Simulation summary

monoclinic PtZr2Se3Te2S (Cm, No. 8) by r²SCAN+D3(BJ) -> density 6.232 g/cm3, average nearest-neighbor distance 2.594 Å, lattice parameter a 14.50 Å, cell parameter along the b axis 3.795 Å, c lattice constant 9.327 Å, lattice angle β of the conventional cell 110.6 °
tetragonal BaSrCa2As2O (I4mm, No. 107) by r2SCAN meta-GGA -> density 4.311 g/cm3, average nearest-neighbor distance 2.709 Å, lattice parameter a 4.673 Å, c lattice constant 16.62 Å, mean distance between the arsenic site and the 9 closest atoms 3.279 Å
trigonal InGa5AsBi5 (P3m1, No. 156) by r2SCAN meta-GGA -> density 6.978 g/cm3, average nearest-neighbor distance 2.691 Å, lattice parameter a 4.462 Å, c lattice constant 21.85 Å, mean distance between the bismuth site and the 4 closest atoms 2.750 Å
hexagonal Na2O (P63/mmc, No. 194) by r2SCAN meta-GGA -> density 1.556 g/cm3, average nearest-neighbor distance 2.282 Å, lattice parameter a 3.643 Å, c lattice constant 11.51 Å, shortest Na nearest-neighbor distance 2.282 Å [experiment: Na2O (Fm-3m): density = 2.39 g/cm³ (298 K)]
tetragonal Cs5AuO2S (P4/mmm, No. 123) by HSE06 hybrid DFT -> density 4.604 g/cm3, average nearest-neighbor distance 2.724 Å, lattice parameter a 5.868 Å, c lattice constant 9.697 Å, mean distance between the sulfur site and the 12 closest atoms 3.929 Å
cubic RuCrCoGa (F-43m, No. 216) by r2SCAN meta-GGA (remark: doubtful) -> density 9.402 g/cm3, average nearest-neighbor distance 2.528 Å, lattice parameter a 5.839 Å, mean distance between the chromium site and the 8 closest atoms 2.528 Å
triclinic Ba2Cu2Cd2Te5 (P1, No. 1) by DFT (PBEsol) -> density 6.299 g/cm3, average nearest-neighbor distance 2.800 Å
Ca2TiSnPN3 (Pm) by r2SCAN meta-GGA -> density 4.440 g/cm3, average nearest-neighbor distance 2.198 Å, lattice parameter a 6.162 Å, cell parameter along the b axis 3.302 Å, c lattice constant 6.300 Å, lattice angle β of the conventional cell 111.1 °
orthorhombic MgSnPSb (I212121, No. 24) by HSE06 hybrid DFT -> density 4.197 g/cm3, average nearest-neighbor distance 2.621 Å, lattice parameter a 6.106 Å, cell parameter along the b axis 6.278 Å, c lattice constant 12.21 Å, mean distance between the antimony site and the 4 closest atoms 2.784 Å
monoclinic MoIr3Ni2 (C2/m, No. 12) by DFT (PBEsol) -> density 16.61 g/cm3, average nearest-neighbor distance 2.598 Å, lattice parameter a 8.685 Å, cell parameter along the b axis 2.692 Å, c lattice constant 7.452 Å, lattice angle β of the conventional cell 114.9 °
tetragonal WN (I41md, No. 109) by r2SCAN meta-GGA -> density 16.15 g/cm3, average nearest-neighbor distance 2.163 Å, lattice parameter a 2.877 Å, c lattice constant 9.829 Å, mean distance between the nitrogen site and the 6 closest atoms 2.190 Å [experiment: WN (hexagonal, P-6m2): density = 15940 kg/m³]
hexagonal Sc6ZnSe2 (P-62m, No. 189) by r2SCAN meta-GGA -> density 4.482 g/cm3, average nearest-neighbor distance 2.812 Å, lattice parameter a 7.512 Å, c lattice constant 3.738 Å, mean distance between the selenium site and the 9 closest atoms 2.913 Å
trigonal In2GeCl6 (P-3m1, No. 164) by r²SCAN+rVV10 -> density 3.778 g/cm3, average nearest-neighbor distance 2.510 Å, lattice parameter a 6.758 Å, c lattice constant 5.722 Å, mean distance between the germanium site and the 6 closest atoms 2.306 Å
orthorhombic Mg2SSe (Fmmm, No. 69) by r2SCAN meta-GGA -> density 3.499 g/cm3, average nearest-neighbor distance 2.627 Å, lattice parameter a 7.536 Å, cell parameter along the b axis 10.66 Å, c lattice constant 15.09 Å
tetragonal LaCoGe (P4/nmm, No. 129) by DFT (PBEsol) -> density 7.559 g/cm3, average nearest-neighbor distance 2.596 Å, lattice parameter a 4.123 Å, c lattice constant 6.989 Å, mean distance between the germanium site and the 4 closest atoms 2.398 Å [experiment: a = 4.194, c = 7.028 Å (diffraction)]
Cr3Ni (Pm-3n), -0.5% biaxial strain in the (001) plane by r2SCAN meta-GGA -> density 8.159 g/cm3, average nearest-neighbor distance 2.280 Å, min. Ni–1NN distance 2.475 Å, first-shell Ni bond distance (max.) 2.489 Å, (001) out-of-plane strain 0.324 %